r2SCAN gives ReF6 [I4/m] a D_calc of 4.11 g cm⁻³, a signed distance to the hull of all other phases (positive above) of 17 meV per atom and a cohesive energy of 4.16 eV per atom. Measurements on ReF6 (cubic, Im-3m) find a density of 4.06 g/cm³ (solid, not liquid).

PBE predicts that RbKAu2 [I41/amd] has a magnetic moment of 0.00 Bohr magnetons per atom.

r2SCAN gives Ni2CuGa [I4/mmm] (no spin) a ΔHf of -0.26 eV per atom.

HSEsol gives KInTe2 [I4/mcm] a theoretical bandgap energy of 1.73 eV.

r2SCAN predicts that Pt2RhO6 [Pnnm] has a spin polarisation of the current along its most favourable direction of 0.0 %, a maximal altermagnetic spin-splitting energy of 0.00 eV, an average altermagnetic (AM) splitting of opposite-spin bands of 0.000 eV and a stabilization energy of the best altermagnetic state over the best non-altermagnetic state of -8.9 meV per magnetic atom.

the RPA on formation and cohesion (on PBEsol's orbitals) predicts that CaSn3 [Pm-3m] (remark: from white Sn) has a formation energy from exact exchange plus RPA correlation (EXX+RPA) of -0.39 eV per atom. Measurements on CaSn3 (Pm-3m) find a formation enthalpy of -180 kJ/mol, or -0.466 eV per atom (give or take 0.044, at 298 K).

r2SCAN+U predicts that K3NaVBr6 [R-3m] has a V/N of 33.9 Å³/atom.

r2SCAN+rVV10 predicts that RbBiTi2O6 [Imm2] has a V/N of 12.8 Å³/atom.

r2SCAN+rVV10 predicts that K2MnSe2 [Ibam] has a D_calc of 3.30 g cm⁻³, a signed distance to the hull of all other phases (positive above) of -37 meV per atom and a cohesive energy of 3.43 eV per atom.

r2SCAN gives Li2MoO4 [I-4] a ΔHf of -2.27 eV per atom. As measured, Li2MoO4 (R-3) has a formation enthalpy of -1520 kJ/mol (298.15 K, National Bureau of Standards evaluation of thermochemical measurements).

r2SCAN+U gives TlNiCl3 [P63/mmc] a magnetic moment of 0.00 Bohr magnetons per atom.

r2SCAN predicts that Na6Mn5Te8 [C2] (remark: the magnetic order is undecided) has a maximum local moment m_max of 4.30 μ_B and an energy gain of the FM state over the most stable alternative spin configuration of -199 meV per magnetic atom.

r2SCAN gives LiBiP2O7 [P1] an ion-clamped dielectric constant (r²SCAN) of 3.15.

r2SCAN+U gives KSrTiOsO6 [P4/nmm] a maximum local moment m_max of 1.17 μ_B, a magnetization of 0.00 T, a magnitude of the spin polarization at the Fermi level of 0.0 % and an energy gain of the FM state over the most stable alternative spin configuration of -176 meV per magnetic atom.

r2SCAN gives Li4HgP2 [R-3m] a V/N of 19.0 Å³/atom.

HSE06 predicts that baddeleyite-type TiO2 [P21/c] has a theoretical smallest direct gap of 3.93 eV. As measured, TiO2 (anatase, I41/amd) has a smallest direct gap of 3.5 eV.

r2SCAN, quasi-harmonic to first order gives LiTaMoO6 [P-421m] a direction-averaged linear expansion coefficient αL(300 K) computed with the r2SCAN functional of 6.9 ppm/°C, a mean αL (r²SCAN, 300–1000 K) of 8.6 ppm/°C, an average Grüneisen parameter at 300 K (r2SCAN) of 0.84 and an isochoric temperature derivative of pressure at 300 K from r2SCAN of 2.25 MPa/K.

PBE predicts that YNiSb [P63mc] has a D_calc of 7.01 g cm⁻³, a signed distance to the hull of all other phases (positive above) of 28 meV per atom, a cohesive energy of 4.76 eV per atom and a DOS at the Fermi level of 0.026 per eV per atom.

HSE06 gives PbMg2F6 [P4/mmm] a ΔHf of -3.21 eV per atom.

r2SCAN gives Li2Gd3Mg13Ru2 [P4/mmm] a magnitude of the spin polarization at the Fermi level of 0.0 %.

r2SCAN predicts that LiBC2 [C2/m] has a rigidity modulus of 102 GPa and a modulus of elasticity in tension of 249 GPa.

r2SCAN+U gives Sr3BiFe4O12 [Pmm2] a D_calc of 6.30 g cm⁻³, a signed distance to the hull of all other phases (positive above) of 29 meV per atom and a DOS at the Fermi level of 0.11 per eV per atom.

HSE06 predicts that TlI [I41md] has a theoretical smallest direct gap of 3.24 eV. As measured, TlI (Cmcm) has a band gap of 2.8 eV.

r2SCAN+rVV10 gives Ca2BeP2 [Ibam] a V/N of 19.9 Å³/atom.

r2SCAN+rVV10 gives TlHgBr3 [Pnma] a D_calc of 6.77 g cm⁻³, a signed distance to the hull of all other phases (positive above) of 26 meV per atom and a cohesive energy of 2.21 eV per atom.

r2SCAN predicts that FeAuF4 [C2/m] has a μ_0M (r2SCAN) of 0.00 T.

r2SCAN predicts that Zn4Te3S [Pmn21] has an ion-clamped dielectric constant (r²SCAN) of 7.20.

PBE predicts that MgCr2O7 [I41] has a D_calc of 1.09 g cm⁻³, a signed distance to the hull of all other phases (positive above) of 49 meV per atom and a cohesive energy of 5.07 eV per atom.

r2SCAN gives KBS2O8 [P1] a theoretical smallest direct gap of 7.22 eV.

r2SCAN predicts that Li2SrO2 [P-3m1] has a V/N of 12.0 Å³/atom.

r2SCAN gives Th2Co2AlC [Immm] a ΔHf of -0.31 eV per atom.

r2SCAN+rVV10 gives Ba2AuN [P63/mmc] a magnetic moment of 0.00 Bohr magnetons per atom.